DFT results

SevenNet-l3i5 (machine-learned potential) predicts that Fe5Si7 (I4mm) (biaxial ε_∥ = -1%, (001) plane) has an average volume per atom of 12.5 Å3/atom.
PET-MAD-S 1.6 (machine-learned potential) predicts that Ga4AlSb5 (Cm) (+1.5% uniaxial strain parallel to [0001]) has an average volume per atom of 29.3 Å3/atom.
r2SCAN+D3(BJ) predicts that Au (gold) has an average volume per atom of 17.2 Å3/atom. In the lab, Au (Fm-3m) shows a volume of 16.88 Å³/atom (293 K, diffraction).
r2SCAN+rVV10 predicts that NbWHf2Te8 (Pmm2) has an average volume per atom of 28.6 Å3/atom.
r2SCAN meta-GGA gives MgZnGa (P6_3/mmc) an average volume per atom of 17.4 Å3/atom.
HSE06 hybrid DFT predicts that Ga2TeSe4 (I4/m) (+2% uniaxial strain along [001]) has an average volume per atom of 27.5 Å3/atom.
vdW-DF-cx predicts that MgZn2Se3 (P-3m1) has an average volume per atom of 19.7 Å3/atom.
DFT (PBEsol) gives RbCoO6Br (P312) an average volume per atom of 14.3 Å3/atom.
optB88-vdW gives LaPtPb2Si (I4mm) (-1.2% uniaxial strain along [110]) an average volume per atom of 25.8 Å3/atom.
r2SCAN meta-GGA predicts that Mg2PbGeO4 (Cm) has an average volume per atom of 13.3 Å3/atom.
HSE06 hybrid DFT predicts that RbLiGeF6 (P312) (biaxial ε_∥ = +2%, (11-20) plane) has an average volume per atom of 16.2 Å3/atom.
r2SCAN meta-GGA gives Pt2Co5Cu (Cmmm) an average volume per atom of 12.2 Å3/atom.
SCAN predicts that alpha-PbO2-type tin dioxide has an average volume per atom of 11.9 Å3/atom. As measured, SnO2 (P42/mnm) has a volume of 11.91 Å³/atom (diffraction).
MACE-MPA-0 (machine-learned potential) gives LaFeSi3 (I4mm) (-1.5% uniaxial strain parallel to [110]) an average volume per atom of 17.0 Å3/atom.
DFT (PBEsol) gives Sc3Ag2In (P4/mmm) an average volume per atom of 20.2 Å3/atom.
PET-OMAD-S (machine-learned potential) predicts that AgZnIn2 (R-3m) has an average volume per atom of 20.0 Å3/atom.
r2SCAN+D3(BJ) predicts that ScCl3 (scandium chloride) (Pmmn) has an average volume per atom of 25.1 Å3/atom. In experiments on ScCl3 (R-3), the volume is 26.11 Å³/atom (293 K, diffraction).
BEEF-vdW gives CS2 (carbon disulfide) (R-3c) (pressurized to 1 GPa) an average volume per atom of 27.5 Å3/atom.
r2SCAN meta-GGA predicts that CdSnAs2 (cadmium tin arsenide) (Ama2) (biaxial ε_∥ = +1.5%, (001) plane) has an average volume per atom of 28.9 Å3/atom.
r2SCAN+D3(BJ)-ATM predicts that CH7N7O4 (Pc) (pressurized to 1.5 GPa) has an average volume per atom of 8.4 Å3/atom. Experiment gives CH7N7O4 (Pc) at ambient pressure a volume of 9.59 Å³/atom (293 K, diffraction).
PET-OMat-S (machine-learned potential) predicts that Au5Li (P-62m) has an average volume per atom of 17.4 Å3/atom.
r2SCAN meta-GGA gives Cs2CdZnF6 (I4/mmm) an average volume per atom of 16.4 Å3/atom.
MACE-MPA-0 (machine-learned potential) gives Au2SiSe2S (Cmc2_1) (remark: doubtful: it relaxed to a cell whose proportions differ from the given one's by over 8%) an average volume per atom of 30.1 Å3/atom.
r2SCAN+rVV10 predicts that Sc2ZrTiCo4 (P4/mmm) (+3.6% biaxial strain in the (100) plane) (remark: doubtful) has an average volume per atom of 15.7 Å3/atom.